formula & space group & system & method & remark & result & measured \\
\hline
Ba2MgIn3 & Cm & at 0.5 GPa & rev-vdW-DF2 & - & density of states within about 0.2 eV of the Fermi level 0.526 states/eV per atom & - \\
Ti$_{4}$AlO$_{2}$S & P$\bar{6}$m2, No. 187 & - & DFT (PBEsol) & - & density of states within about 0.2 eV of the Fermi level 0.692 states/eV per atom; shear modulus (Hill average) 99.01 GPa; Young's modulus (Hill average) 249.9 GPa; elastic constant C11 275.0 GPa; elastic constant C12 97.36 GPa; elastic constant C13 134.5 GPa & - \\
AgCu$_{4}$ & I4/m, No. 87 & - & DFT (r2SCAN) & - & density of states within about 0.2 eV of the Fermi level 0.281 states/eV per atom & - \\
IrAl$_{2}$ & Fm$\bar{3}$m, No. 225 & - & rMGGAC & - & density of states within about 0.2 eV of the Fermi level 0.417 states/eV per atom; mean Fermi velocity 8.708 10⁵ m/s & - \\
GaB$_{4}$P$_{4}$Sb & Imm2, No. 44 & - & DFT (PBEsol) & - & density of states within about 0.2 eV of the Fermi level 0.050 states/eV per atom; shear modulus (Hill average) 102.0 GPa; Young's modulus (Hill average) 243.2 GPa; Poisson's ratio (Hill average) 0.192; Vickers hardness (empirical estimate) 15.40 GPa; longitudinal speed of sound in a polycrystal 7.999 km/s & - \\
Ta$_{2}$Pt & I4/mcm, No. 140 & - & WC & - & density of states within about 0.2 eV of the Fermi level 0.732 states/eV per atom & - \\
TiN & P63/mmc & - & DFT (r2SCAN) & - & density of states within about 0.2 eV of the Fermi level 0.485 states/eV per atom; mean Fermi velocity 4.907 10⁵ m/s; shear modulus (Hill average) 105.7 GPa; Young's modulus (Hill average) 276.1 GPa; energy relative to the rocksalt structure 111.8 meV/atom; Poisson's ratio (Hill average) 0.306 & TiN (Fm-3m): shear modulus 176.2 GPa, Young's modulus 440 GPa, Poisson's ratio 0.25 \\
HfIrAu$_{2}$ & P4/mmm, No. 123 & - & DFT (r2SCAN) & - & density of states within about 0.2 eV of the Fermi level 0.645 states/eV per atom; mean Fermi velocity 3.636 10⁵ m/s; Drude plasma energy (mean over directions) 4.146 eV; Drude plasma energy (in the basal plane) 4.645 eV; Drude plasma energy (along c) 2.902 eV; resistivity times mean free path, ρλ (mean over directions) 13.03 10⁻¹⁶ Ω m² & - \\
Hf$_{4}$ZnGeC$_{2}$ & P$\bar{6}$m2, No. 187 & on the lattice of Hf4AuGeC2 & DFT (LDA) & doubtful: the average over energy may be far from the value at the Fermi level itself, and can even change the other way & density of states within about 0.2 eV of the Fermi level 0.468 states/eV per atom & - \\
ordered GeS$_{1.5}$Te$_{0.5}$ & P3m1, No. 156 & - & DFT (LDA) & - & density of states within about 0.2 eV of the Fermi level 0.366 states/eV per atom & - \\
D03 Fe$_{3}$Ge & - & -1.2% uniaxial strain along [111] & hybrid DFT (HSE06) & - & density of states within about 0.2 eV of the Fermi level 0.374 states/eV per atom; spin polarisation near the Fermi level -39.12 %; largest spin moment on one atom 2.977 μB; energy relative to the unstrained cell -41.28 meV/atom; uniaxial stress, positive in tension 4.331 GPa & unstrained Fe3Ge (Pm-3m): ordered moment 2.2 μB (for Fe, magnetization and Mossbauer spectroscopy) \\
TaNb$_{2}$Au$_{6}$ & R$\bar{3}$m, No. 166 & at 6 GPa & hybrid DFT (HSE06) & - & density of states within about 0.2 eV of the Fermi level 0.211 states/eV per atom & - \\
Li2MgZn & Fm-3m & - & DFT (PBEsol) & - & density of states within about 0.2 eV of the Fermi level 0.352 states/eV per atom; mean Fermi velocity 9.458 10⁵ m/s; shear modulus (Hill average) 17.79 GPa; Young's modulus (Hill average) 45.09 GPa; elastic constant C11 40.17 GPa; elastic constant C12 28.33 GPa & - \\
Ta$_{4}$C$_{2}$PS & P$\bar{6}$m2, No. 187 & - & r2SCAN+SOC & - & density of states within about 0.2 eV of the Fermi level 0.326 states/eV per atom & - \\
ScNb$_{4}$Cu & P4/mmm, No. 123 & on the lattice of ScZr4Cu & rVV10 & - & density of states within about 0.2 eV of the Fermi level 1.762 states/eV per atom & - \\
FeAl & Imma & at 6 GPa & TPSS & doubtful: the cells may differ in a second way, such as a distortion that only some of them made, so their differences needn't come from the stated change & density of states within about 0.2 eV of the Fermi level 0.949 states/eV per atom; mean Fermi velocity 2.366 10⁵ m/s; spin polarisation near the Fermi level -21.38 %; largest spin moment on one atom 1.646 μB & FeAl (Pm-3m) at ambient pressure: ordered moment 0 μB (for Fe) \\
LaY$_{2}$Sn & P4/mmm, No. 123 & - & TASK & - & density of states within about 0.2 eV of the Fermi level 1.142 states/eV per atom & - \\
ordered HfSe$_{1.5}$Te$_{0.5}$ & P3m1, No. 156 & -2.25% uniaxial strain along [1-100] & HSE06+D3(BJ) & - & density of states within about 0.2 eV of the Fermi level 0.129 states/eV per atom; energy relative to the unstrained cell 4.351 meV/atom; uniaxial stress, positive in tension -2.572 GPa & - \\
Rh$_{3}$Ag$_{2}$Sb & P$\bar{3}$m1, No. 164 & -2.4% biaxial strain in the (0001) plane & DFT (r2SCAN) & - & density of states within about 0.2 eV of the Fermi level 0.760 states/eV per atom; energy relative to the unstrained cell 19.71 meV/atom; mean in-plane stress, positive in tension -8.606 GPa & - \\
Cu$_{2}$CdPbSTe$_{3}$ & Cm, No. 8 & - & rSCAN & - & density of states within about 0.2 eV of the Fermi level 0.226 states/eV per atom & - \\
Zn$_{3}$AlO$_{4}$ & I$\bar{4}$2m, No. 121 & - & DFT (LDA) & - & density of states within about 0.2 eV of the Fermi level 0.105 states/eV per atom & - \\
EuSi2 & P6/mmm & - & DFT (r2SCAN) & not the ground state & density of states within about 0.2 eV of the Fermi level 0.534 states/eV per atom; mean Fermi velocity 4.183 10⁵ m/s; spin polarisation near the Fermi level 2.35 %; largest spin moment on one atom 6.417 μB & - \\
NiGa & Cmcm, No. 63 & on the lattice of NbGa & mBEEF & - & density of states within about 0.2 eV of the Fermi level 0.722 states/eV per atom; mean Fermi velocity 5.001 10⁵ m/s & - \\
Fe$_{4}$PtNi & Cmmm, No. 65 & - & DFT (LDA) & - & density of states within about 0.2 eV of the Fermi level 1.112 states/eV per atom; spin polarisation near the Fermi level 17.88 %; largest spin moment on one atom 2.398 μB & - \\
NbMo$_{2}$Rh & Ama2, No. 40 & - & hybrid DFT (HSE06) & - & density of states within about 0.2 eV of the Fermi level 0.785 states/eV per atom & - \\
TiAuZnSn & Pmmm, No. 47 & - & DFT (PBEsol) & - & density of states within about 0.2 eV of the Fermi level 0.459 states/eV per atom; mean Fermi velocity 4.646 10⁵ m/s; shear modulus (Hill average) 52.19 GPa; Young's modulus (Hill average) 137.3 GPa; Poisson's ratio (Hill average) 0.315; longitudinal speed of sound in a polycrystal 4.304 km/s & - \\
TaMoCo$_{6}$ & P$\bar{6}$m2, No. 187 & - & SCAN & - & density of states within about 0.2 eV of the Fermi level 0.907 states/eV per atom & - \\
BaLaHf$_{2}$O$_{6}$ & P4/mmm, No. 123 & - & hybrid DFT (HSE06) & - & density of states within about 0.2 eV of the Fermi level 0.278 states/eV per atom & - \\
CaCd$_{3}$ & Pm$\bar{3}$m, No. 221 & on the lattice of CaIn3 & hybrid DFT (HSE06) & - & density of states within about 0.2 eV of the Fermi level 0.479 states/eV per atom; mean Fermi velocity 9.058 10⁵ m/s & - \\
Ta$_{4}$W$_{2}$Ti$_{3}$ & P$\bar{3}$m1, No. 164 & - & DFT (r2SCAN) & - & density of states within about 0.2 eV of the Fermi level 1.395 states/eV per atom & - \\
EuMgZnAl & F$\bar{4}$3m, No. 216 & at 1.5 GPa & LDA+U & - & density of states within about 0.2 eV of the Fermi level 0.349 states/eV per atom; mean Fermi velocity 7.826 10⁵ m/s; spin polarisation near the Fermi level 12.00 %; largest spin moment on one atom 6.868 μB & - \\
TaRh$_{2}$Al & P4/mmm, No. 123 & - & DFT (LDA) & - & density of states within about 0.2 eV of the Fermi level 0.512 states/eV per atom; mean Fermi velocity 5.848 10⁵ m/s & - \\